Simulation summary

With HSE, we obtain for ordered Sn₀.₅Ge₂.₅C [#35] (at 2 GPa) a calculated band-gap energy of 0.00 eV.
With r2SCANh, we obtain for PbHgSSe [P3m1] a calculated minimum direct band gap of 1.697 eV.
Calculations on Sc₂Ti₂O₇ [#12] with HSE yield a calculated band-gap energy of 5.43 eV.
Calculations on Zr₂Co₂FeNi [#12] with HSE (remark: doubtful) yield a minimum optical phonon frequency ω_min at the Γ point (imaginary modes negative) of 98.30 cm-1.
Calculations on GePbSi₂C₃Sn [#8] with r2SCAN+SOC yield an average volume per atom of 15.8 A^3/atom.
With HSE06+D3(BJ), we obtain for V8Se3S [I4mm] a calculated band-gap energy of 0.00 eV.
With PET-MAD-S 1.6 (machine-learned potential), we obtain for SnSi5As8 [Pm] a minimum optical phonon frequency ω_min at the Γ point (imaginary modes negative) of -79.97 cm-1.
With MACE-MPA-0 (machine-learned potential), we obtain for Ti₂CoNi₃Al₆ [#107] a speed of sound (shear waves, polycrystal) of 3.993 km s⁻¹ and an elastic Debye temperature θD of 558.6 K.
With HSE06+BSE, we obtain for barium zinc tungstate (Ba₂ZnWO₆) [#225] (+2.4% biaxial strain in the (110) plane) a lowest direct exciton binding energy of 0.906 eV and a BSE refractive index at 589 nm of 2.281.
Calculations on Ag3SeO4F [P-43m] with optPBE-vdW yield an E_f of -0.66 eV/atom.
With HSE, we obtain for LaNi3Cu2 [P6/mmm] (+2.4% biaxial strain in the (0001) plane, other dimensions held) a calculated band-gap energy of 0.00 eV. Experimentally, unstrained LaNi3Cu2 (Haucke compound, P6/mmm) has a band gap of 0 eV (a metal, no gap).
With GGA-PBEsol, we obtain for ordered ZnZr₀.₅Ti₀.₅ [#99] a B0 of 107 GPa.
Calculations on K2ZnTe2 [Ibam] with r²SCAN yield a minimum optical phonon frequency ω_min at the Γ point (imaginary modes negative) of 49.25 cm-1.
Calculations on moncheite (platinum ditelluride) with SCAN+rVV10 yield an average volume per atom of 23.9 A^3/atom. When it is measured, the volume is 24.43 Å³/atom (diffraction).
With WC, we obtain for ScPdAuZn [#216] an E_f of -0.71 eV/atom.
Calculations on MgCd₂F₆ [#162] with PET-MAD-S 1.6+D3(BJ) (machine-learned potential) yield a Voigt–Reuss–Hill shear modulus of 31.82 GPa, an E_Hill of 85.50 GPa, a stiffness matrix element C11 of 149.8 GPa, a stiffness matrix element C12 of 85.76 GPa, a stiffness matrix element C13 of 76.23 GPa and a stiffness matrix element C33 of 89.26 GPa.
Calculations on RhAg₄ [#87] (-1.2% uniaxial strain along [001]) with PET-OMat-S (machine-learned potential) yield an elastic strain energy of 0.425 meV/atom and a uniaxial normal stress (compression negative) of -0.644 GPa.
With LAK, we obtain for Ag₂Au₂SnPbO₄ [#5] (-1% biaxial strain in the (001) plane) a calculated band-gap energy of 1.08 eV.
With r²SCAN, we obtain for Y3GaSe2 [Immm] (+1% biaxial strain in the (001) plane) an average volume per atom of 25.0 A^3/atom.
Calculations on ordered Ba₀.₅Sr₀.₅Zn₂O₃ [#12] with r2SCAN+D3(BJ) yield an average electron effective mass of 0.31 mₑ.
With DFT-LDA, we obtain for ordered Ga₀.₂₅Al₀.₇₅Sb₀.₂₅As₀.₇₅ [#160] an average volume per atom of 23.7 A^3/atom.
Calculations on MgCuP [#186] with SevenNet-l3i5 (machine-learned potential) yield an average volume per atom of 15.3 A^3/atom.
Calculations on Na2TlPO4 [I-42m] with GGA-PBEsol (remark: doubtful; without LO-TO splitting) yield a highest Γ-point phonon frequency of 956 cm-1.
Calculations on caesium tin bromide (CsSnBr₃) [#140] with SevenNet-0+D3(BJ) (machine-learned potential) yield an E_f of -1.49 eV/atom.
With TPSSh, we obtain for GaPSe₄ [#112] a calculated minimum direct band gap of 2.666 eV.
Calculations on NaYRuH₆ [#216] with N12 (remark: without LO-TO splitting) yield a highest Γ-point phonon frequency of 1827 cm-1.
With r²SCAN, we obtain for CGe₂Pb₅ [#121] an E_f of 0.55 eV/atom.
With WC, we obtain for HfMoTiN₃ [#164] a density of electronic states g(E) within roughly 0.4 eV on either side of the Fermi level of 0.501 states/eV per atom.
Calculations on BiInSb2S6 [R3m] with SevenNet-l3i5+D3(BJ) (machine-learned potential) yield an E_f of -0.46 eV/atom.
With GGA-PBEsol, we obtain for Rb2Ca2SbBi [P4mm] (-3% uniaxial strain along [100]) (remark: without LO-TO splitting) a highest Γ-point phonon frequency of 199 cm-1.
With HSE, we obtain for NaAcSbH [#187] (+1% uniaxial strain along [0001]) an average volume per atom of 23.7 A^3/atom.
Calculations on CaMg2CdO4 [Cmmm] (+3% biaxial strain in the (001) plane) with r²SCAN yield a calculated minimum direct band gap of 3.257 eV.